HSE06 gives BeZn₂S₃ (space group Imm2, No. 44) a computed bandgap energy of 4.1 eV. HSE06 predicts that CaAg₂Se₄ (space group I4₁/a, No. 88) has a computed bandgap energy of 0.0 eV. PBEsol gives TiRu₃O₈ (space group Immm, No. 71) a computed bandgap energy of 0.0 eV. HSE06 gives MoCu (space group P2₁/m, No. 11) (at the lattice parameters of MoAg) a computed bandgap energy of 0.0 eV. PBEsol predicts that AsNbO₄ (space group Cmc2₁, No. 36) has a computed bandgap energy of 2.2 eV. HSE06 gives Mg2Zn2SSe3 (space group R3m) (on the lattice of Cd2Zn2SSe3) a computed bandgap energy of 2.5 eV. PBEsol+D3(BJ) gives AgAuAl₂O₄ (space group P6̄m2, No. 187) (under 2.5 GPa pressure) a computed bandgap energy of 0.5 eV. HSE06 predicts that SnSe₂ (space group R3̄m, No. 166) (under 3 GPa pressure) has a computed bandgap energy of 0.6 eV. Measurements on SnSe2 (1T layered hexagonal (trigonal), P-3m1) at ambient pressure find a band gap of 1.21 eV (77.6 K, scanning tunneling spectroscopy). HSE06 gives SrGeSn₂O₆ (space group Imm2, No. 44) a computed bandgap energy of 2.4 eV. PBEsol gives Ga₂SiTe (space group I4̄2d, No. 122) (+2% [001] uniaxial strain) a computed bandgap energy of 0.7 eV. MS2 gives Cu₃VO₃Te (space group R3m, No. 160) a computed bandgap energy of 1.3 eV. HSE12 gives Al₄AsS₃ (space group I4/mmm, No. 139) a computed bandgap energy of 0.0 eV. r²SCAN gives Ag3TaSe4 (space group P-43m) a computed bandgap energy of 1.9 eV. PBEsol predicts that TiOsIrIn (space group F-43m) has a computed bandgap energy of 0.0 eV. DD-RSH-CAM+SOC predicts that K2TeSOF4 (space group Cm) has a computed bandgap energy of 6.2 eV. LDA (VWN) gives tetragonal perovskite KNbO₃ (-1% [001] uniaxial strain) a computed bandgap energy of 1.5 eV. HSEsol gives LaNiSb (space group F4̄3m, No. 216) a computed bandgap energy of 0.7 eV. r2SCAN+rVV10 predicts that LaYCo (space group Immm, No. 71) (-0.8% [100] uniaxial strain) has a computed bandgap energy of 0.0 eV. HSEsol predicts that VReAs (space group P4/nmm, No. 129) has a computed bandgap energy of 0.0 eV. HSE06 predicts that CsInSe2 (space group C2/c) has a computed bandgap energy of 3.0 eV. In experiments on CsInSe2 (phase not stated), the band gap is 2.81 eV. HSE06 gives H4NF (space group P63mc) a computed bandgap energy of 7.8 eV. PBEsol predicts that In₃AlSb₂As₂ (space group C2, No. 5) (under 1.5 GPa pressure) has a computed bandgap energy of 0.2 eV. PBEsol predicts that Zn₂Mg₂SeTe₃ (space group R3m, No. 160) (-2% [112̄0] uniaxial strain) has a computed bandgap energy of 1.4 eV. HSE06 predicts that CdZn3Se4 (space group P3m1) (on the lattice of CdZn3S4) has a computed bandgap energy of 2.4 eV. Experiment gives CdZn3Se4 (alloy, F-43m) a band gap of 2.46 eV (film, 15 K, photoluminescence).